First-principles data

## monoclinic NiWO4
revPBE+D3 results
remark: D3 may have made this false
Ni spin moment: 1.51 μ_B
experiment: ordered moment 2.25 μB (for Ni, by neutron diffraction, on a single crystal)

## inverse spinel NiFe2O4 (#74)
vdW-DF-cx results
Ni spin moment: 1.38 μ_B
Fe spin moment: 3.37 μ_B
experiment: NiFe2O4 (inverse spinel, Fd-3m): ordered moment 2.22 μB (for Ni, neutron diffraction), ordered moment 4.86 μB (for Fe, tetrahedral A site, neutron diffraction)

## Heusler Ni2MnSn (#225)
BLYP results
Ni spin moment: 0.23 μ_B
Mn spin moment: 3.58 μ_B

## rutile NiF2 (P42/mnm)
r2SCAN+rVV10 results
Ni spin moment: 1.70 μ_B
experiment: ordered moment 2 μB (tetragonal, for Ni, 23 K)

## Heusler Ni2TiGa
r2SCAN+D3 results
Ni spin moment: 0.00 μ_B
Ti spin moment: 0.00 μ_B

## infinite-layer LaNiO2
PBE+U results
Ni spin moment: 0.95 μ_B

## CdI2-type NiTe2
rev-vdW-DF2 results
Ni spin moment: 0.00 μ_B

## Nd3Ni13B2 (P6/mmm)
r2SCAN0 results
remark: 4f moments left out
Ni spin moment: 1.21 μ_B

## O'3-NaNiO2 (C2/m)
r2SCAN+D3 results
Ni spin moment: 0.83 μ_B
experiment: ordered moment 1 μB (monoclinic Jahn-Teller distorted layered structure, powder, for Ni, neutron diffraction)

## PrNi5 (P6/mmm)
r²SCAN results
remark: 4f moments left out
Ni spin moment: 0.50 μ_B

## NiO (Fm-3m), on the r2SCAN+U structure
r2SCAN with its own U and V results
Ni spin moment: 1.73 μ_B
experiment: ordered moment 2 μB (rock salt, for Ni)

## transjordanite (Ni2P)
vdW-DF3-opt2 results
Ni spin moment: 0.00 μ_B

## columbite NiNb2O6
revPBE results
Ni spin moment: 1.56 μ_B

## Ni3S2 (R32)
r2SCANh results
Ni spin moment: 0.00 μ_B

## α-NiS (P63/mmc)
B3LYP results
Ni spin moment: 1.42 μ_B
experiment: ordered moment 1.5 μB (B8 (NiAs type), for Ni, at 0 K)

## Yb2Ni12P7 (P-6)
GGA-PBEsol results
Ni spin moment: 0.00 μ_B